{"formula": "rhombohedral YScO₃(10-11) slab", "sg": "#148", "case": "film thickness 18.2 Å", "xc": "HSE03+SOC", "theoretical smallest direct gap [eV]": 4.203}
{"formula": "orthorhombic AlBNP", "sg": "#26", "case": "Ga dopant on a B site, substitution level 1/8", "xc": "r2SCANh+SOC", "theoretical widest gap near the Fermi level [eV]": 1.759, "theoretical gap between filled and empty levels [eV]": 1.759}
{"formula": "rhombohedral Bi", "sg": "#166", "case": "substitutional Be impurity, substitution level 1/32", "xc": "r2SCAN meta-GGA", "remark": "doubtful", "substitution energy [eV]": 1.7}
{"formula": "hexagonal Sc₃Rh₂PdGa₃(10-10) slab", "sg": "#189", "case": "film thickness 6.2 Å", "xc": "r2SCAN meta-GGA", "work function [eV]": 3.6}
{"formula": "monoclinic InGa₄AlSb₆(010) slab", "sg": "#8", "case": "film thickness 19.6 Å", "xc": "r2SCAN meta-GGA", "ionization potential [eV]": 4.7}
{"formula": "monoclinic Pt₄CuGa(100) slab", "sg": "#12", "case": "film thickness 11.0 Å", "xc": "vdW-DF2", "density of states within about 0.2 eV of the Fermi level [states/eV per atom]": 0.667}
{"formula": "cubic CaPtPdIn(110) slab", "sg": "#216", "case": "film thickness 7.1 Å", "xc": "r2SCAN meta-GGA", "density of states within about 0.2 eV of the Fermi level [states/eV per atom]": 0.391}
{"formula": "tetragonal LaMnSiN", "sg": "#129", "case": "vanadium dopant on a Mn site, substitution level 1/8", "xc": "HSE06 hybrid DFT", "remark": "doubtful", "net spin moment of the cell [μB]": 15.74, "largest spin moment on one atom [μB]": 3.735}
{"formula": "Y3CuAg2", "sg": "P4/mmm", "xc": "r2SCAN meta-GGA", "shear modulus (Hill average) [GPa]": 33.08, "Young's modulus (Hill average) [GPa]": 86.21, "elastic constant C11 [GPa]": 114.5, "elastic constant C12 [GPa]": 48.13, "elastic constant C13 [GPa]": 55.57, "elastic constant C33 [GPa]": 108.9}
{"formula": "rhombohedral CdCN₂", "sg": "#166", "xc": "HSE06 hybrid DFT", "lattice constant a [Å]": 3.570, "lattice constant c [Å]": 14.49, "expt.": "a = 3.532, c = 14.555 Å (diffraction)"}
{"formula": "trigonal In₆N₄PAs", "sg": "#156", "case": "neutral As-on-In antisite (site 5 of 6), calculated in a cell of 36 atoms", "xc": "r2SCAN meta-GGA", "theoretical gap between filled and empty levels [eV]": 0.000}
{"formula": "cubic RhZn(110) slab", "sg": "#221", "case": "film thickness 10.5 Å", "xc": "PET-OMAD-S (machine-learned potential)", "surface energy [J/m²]": 1.9}
{"formula": "trigonal LaGa₂Si₂", "sg": "#164", "case": "Sb dopant on a Si site, substitution level 1/18", "xc": "DFT (PBEsol)", "density of states within about 0.4 eV of the Fermi level [states/eV per atom]": 0.400}
{"formula": "monoclinic Mo₂MnV₂Co", "sg": "#12", "xc": "PET-OMat-S (machine-learned potential)", "shear modulus (Hill average) [GPa]": 66.77, "Young's modulus (Hill average) [GPa]": 181.8, "highest zone-centre vibration of the computed cell [cm⁻¹]": 388.1, "energy of mixing from Mo2Mn3Co and Mo2V3Co in the R-3m structure [meV/atom]": -39.48, "Poisson's ratio (Hill average)": 0.361, "longitudinal speed of sound in a polycrystal [km/s]": 5.998}
{"formula": "tetragonal YMnPt₆", "sg": "#123", "case": "Fe dopant on a Pt site (next to 8 Pt and 4 Y), substitution level 1/24", "xc": "HSE06 hybrid DFT", "density of states within about 0.4 eV of the Fermi level [states/eV per atom]": 0.464, "spin polarisation near the Fermi level [%]": -7.19, "net spin moment of the cell [μB]": 26.59, "largest spin moment on one atom [μB]": 4.411}
{"formula": "monoclinic Ba₅SrS₅O", "sg": "#8", "xc": "SCAN+rVV10", "remark": "doubtful: it includes the strain energy of another functional's geometry", "energy of mixing from Ba5SrO6 and Ba5SrS6 in the C2/m structure [meV/atom]": 64.95}
{"formula": "trigonal Ta₄V₂C₃", "sg": "#156", "case": "Mn dopant on a Ta site (site 3 of 4), substitution level 1/16", "xc": "r2SCAN meta-GGA", "remark": "doubtful", "net spin moment of the cell [μB]": 2.471}
{"formula": "rhombohedral Zn₄CuAg₃", "sg": "#166", "xc": "optPBE-vdW", "density of states within about 0.4 eV of the Fermi level [states/eV per atom]": 0.276, "energy of mixing from ZnAg and ZnCu in the Fd-3m structure [meV/atom]": 20.09}
{"formula": "tetragonal CaAg₂GaS₄(100) slab", "sg": "#121", "case": "film thickness 6.8 Å", "xc": "DFT-LDA", "remark": "doubtful: it includes the strain energy of another functional's geometry", "surface energy [J/m²]": 0.5}
{"formula": "rhombohedral Ir₂Cu₃", "sg": "#166", "xc": "SOGGA", "remark": "doubtful: it includes the strain energy of another functional's geometry", "energy of formation [eV per atom]": 0.1}
{"formula": "ScSe₂", "case": "Zr dopant on a Sc site in a sheet, substitution level 1/12", "xc": "SOGGA", "remark": "doubtful: it includes the strain energy of another functional's geometry", "substitution energy [eV]": 0.7}
{"formula": "orthorhombic MnFe₃Co₂(010) slab", "sg": "#65", "case": "film thickness 11.9 Å", "xc": "DFT-LDA", "net moment [μB per atom]": 2.0}
{"formula": "monoclinic LaPt₄CuAl₂", "sg": "#12", "xc": "OFR2", "density of states within about 0.4 eV of the Fermi level [states/eV per atom]": 0.413}
{"formula": "V7Cr", "sg": "I4/mmm", "case": "(100) surface, 6.2 Å film", "xc": "r2SCAN meta-GGA", "density of states within about 0.2 eV of the Fermi level [states/eV per atom]": 1.462}
{"formula": "tetragonal Ga₄GeSb₂Te(100) slab", "sg": "#121", "case": "film thickness 6.0 Å", "xc": "r2SCAN meta-GGA", "electron affinity [eV]": 4.6}
{"formula": "tetragonal Ti₅RhPd₄", "sg": "#123", "case": "vanadium dopant on a Ti site (site 1 of 3), substitution level 1/20", "xc": "DFT (PBEsol)", "density of states within about 0.4 eV of the Fermi level [states/eV per atom]": 1.144, "largest spin moment on one atom [μB]": 0.987}
{"formula": "triclinic Ga₄Al₃AsSb₆", "sg": "#1", "case": "neutral Ga vacancy (site 4 of 4), 42-atom host supercell, chemical potentials taken from the elemental phases", "xc": "AM05", "remark": "doubtful: it includes the strain energy of another functional's geometry", "defect formation energy [eV]": 2.2}
{"formula": "orthorhombic TaPt₂Pd", "sg": "#59", "case": "W dopant on a Ta site, substitution level 1/8", "xc": "rev-vdW-DF2", "density of states within about 0.4 eV of the Fermi level [states/eV per atom]": 0.493}
{"formula": "C40 CrSi₂", "sg": "#180", "case": "Ta dopant on a Cr site, substitution level 1/9", "xc": "WC", "remark": "doubtful: it includes the strain energy of another functional's geometry", "substitution energy [eV]": 0.4}
{"formula": "tetragonal Nb₃C₂", "sg": "#127", "xc": "r2SCAN meta-GGA", "lattice constant a [Å]": 6.180, "lattice constant c [Å]": 3.176, "density [g/cm³]": 8.291, "mean distance to the nearest neighbour [Å]": 2.317, "mean distance from Nb to its 4 nearest neighbours [Å]": 2.379}
{"formula": "tetragonal BeCdPb₂As₄", "sg": "#121", "xc": "MACE-MPA-0 (machine-learned potential)", "shear modulus (Hill average) [GPa]": 16.69, "Young's modulus (Hill average) [GPa]": 45.42, "elastic constant C11 [GPa]": 72.69, "elastic constant C12 [GPa]": 51.14, "elastic constant C13 [GPa]": 45.95, "elastic constant C33 [GPa]": 62.57}
{"formula": "trigonal MgBe₂P₂(11-20) slab", "sg": "#164", "case": "film thickness 10.9 Å", "xc": "BLYP", "theoretical band gap [eV]": 1.1}